Fe9Pt2Pd (space group P4/mmm, tetragonal) by EAM (force field) => polycrystalline shear modulus in the Voigt-Reuss-Hill approximation 33.79 GPa, VRH-averaged elastic modulus E 94.32 GPa, elastic tensor component C11 176.7 GPa, elastic tensor component C12 136.9 GPa, elastic tensor component C13 148.0 GPa, elastic tensor component C33 149.4 GPa
CoNi2Cu (space group I-4m2, tetragonal) by EAM (force field) => polycrystalline shear modulus in the Voigt-Reuss-Hill approximation 75.26 GPa, VRH-averaged elastic modulus E 196.4 GPa, elastic tensor component C11 224.0 GPa, elastic tensor component C12 140.9 GPa, elastic tensor component C13 139.8 GPa, elastic tensor component C33 222.3 GPa
Mg2HgZn3Te6 (space group P3m1, trigonal) by PET-MAD-S 1.6 (machine-learned potential) => polycrystalline shear modulus in the Voigt-Reuss-Hill approximation 16.95 GPa, VRH-averaged elastic modulus E 44.64 GPa, elastic tensor component C11 67.34 GPa, elastic tensor component C12 27.95 GPa, elastic tensor component C13 24.91 GPa, elastic tensor component C33 75.73 GPa
NiPdRh4S8 (space group F-43m, cubic) by MACE-MPA-0 (machine-learned potential) => polycrystalline shear modulus in the Voigt-Reuss-Hill approximation 22.05 GPa, VRH-averaged elastic modulus E 61.50 GPa, elastic tensor component C11 130.3 GPa, elastic tensor component C12 81.13 GPa, elastic tensor component C44 20.50 GPa
Mg3ZnF8 (space group Pmmm) by SevenNet-l3i5+D3(BJ) (machine-learned potential) => polycrystalline shear modulus in the Voigt-Reuss-Hill approximation 45.74 GPa, VRH-averaged elastic modulus E 118.2 GPa
YGa5N6 (space group P2/m, monoclinic) by PET-OMAD-S (machine-learned potential) => polycrystalline shear modulus in the Voigt-Reuss-Hill approximation 99.71 GPa, VRH-averaged elastic modulus E 254.9 GPa
BaHg2SnSe4 (space group I222) by PET-OMat-S (machine-learned potential) => polycrystalline shear modulus in the Voigt-Reuss-Hill approximation 13.29 GPa, VRH-averaged elastic modulus E 34.73 GPa, polycrystalline Poisson's ratio ν (Hill average) 0.306, speed of sound (longitudinal, polycrystalline) 2.699 km/s, transverse elastic wave velocity in the polycrystal 1.425 km/s, elastic-constant Debye temperature T_D 151.2 K
Ag by GFN1-xTB (tight binding) => polycrystalline shear modulus in the Voigt-Reuss-Hill approximation 21.96 GPa, VRH-averaged elastic modulus E 61.85 GPa, elastic tensor component C11 130.5 GPa, elastic tensor component C12 103.2 GPa, elastic tensor component C44 30.19 GPa, polycrystalline Poisson's ratio ν (Hill average) 0.408; vs experiment: shear modulus 28 GPa (single crystal), Young's modulus 83 GPa (fcc), C11 124 GPa (A1, single crystal, 298 K, adiabatic), C12 93 GPa (single crystal, 300 K), C44 46.1 GPa (fcc, 298 K), Poisson's ratio 0.38 (298 K)
Pb4Sn3Te7 (space group C2/m, monoclinic) by MACE-MPA-0 (machine-learned potential) => polycrystalline shear modulus in the Voigt-Reuss-Hill approximation 20.33 GPa, VRH-averaged elastic modulus E 51.62 GPa, polycrystalline Poisson's ratio ν (Hill average) 0.270, speed of sound (longitudinal, polycrystalline) 2.994 km/s, transverse elastic wave velocity in the polycrystal 1.682 km/s, elastic-constant Debye temperature T_D 171.5 K
PtCo3SiGe3 (space group Pm, monoclinic) by SevenNet-l3i5 (machine-learned potential) => polycrystalline shear modulus in the Voigt-Reuss-Hill approximation 35.81 GPa, VRH-averaged elastic modulus E 99.82 GPa
MgO by GGA-PBEsol => polycrystalline shear modulus in the Voigt-Reuss-Hill approximation 125.4 GPa, VRH-averaged elastic modulus E 297.5 GPa, elastic tensor component C11 293.4 GPa, elastic tensor component C12 90.40 GPa, elastic tensor component C44 144.4 GPa; vs experiment: shear modulus 129 GPa (isotropic-solid value), Young's modulus 294.7 GPa (ceramic, 298 K, density 3.506 g/cm3), C11 297.9 GPa (rock salt, single crystal, 300 K, Brillouin light scattering with XRD), C12 93 GPa (periclase, single crystal, 298 K, adiabatic), C44 156.13 GPa (single crystal, 298 K)
Cu2ScGaO4 (space group P-3m1, trigonal) by r2SCAN meta-GGA => polycrystalline shear modulus in the Voigt-Reuss-Hill approximation 54.19 GPa, VRH-averaged elastic modulus E 145.9 GPa, elastic tensor component C11 227.3 GPa, elastic tensor component C12 84.96 GPa, elastic tensor component C13 107.4 GPa
Zr2Ga3Al3 (space group I-4m2, tetragonal) by PET-OMAD-S (machine-learned potential) => polycrystalline shear modulus in the Voigt-Reuss-Hill approximation 69.77 GPa, VRH-averaged elastic modulus E 169.0 GPa, elastic tensor component C11 180.0 GPa, elastic tensor component C12 55.80 GPa, elastic tensor component C13 57.05 GPa, elastic tensor component C33 177.0 GPa
HfZrTiN3 (space group P3m1, trigonal) by SevenNet-l3i5 (machine-learned potential) => polycrystalline shear modulus in the Voigt-Reuss-Hill approximation 123.8 GPa, VRH-averaged elastic modulus E 319.8 GPa, elastic tensor component C11 399.3 GPa, elastic tensor component C12 167.4 GPa, elastic tensor component C13 189.8 GPa, elastic tensor component C33 407.1 GPa
VZr2N3 (space group I4/mmm, tetragonal) by MACE-MPA-0 (machine-learned potential) => polycrystalline shear modulus in the Voigt-Reuss-Hill approximation 110.3 GPa, VRH-averaged elastic modulus E 286.5 GPa, elastic tensor component C11 399.2 GPa, elastic tensor component C12 170.7 GPa, elastic tensor component C13 150.0 GPa, elastic tensor component C33 398.7 GPa
Tl2ClBr (space group R-3m, rhombohedral) by PET-OMat-S (machine-learned potential) => polycrystalline shear modulus in the Voigt-Reuss-Hill approximation 7.07 GPa, VRH-averaged elastic modulus E 18.78 GPa, elastic tensor component C11 26.94 GPa, elastic tensor component C12 12.38 GPa, elastic tensor component C13 15.19 GPa, elastic tensor component C33 23.99 GPa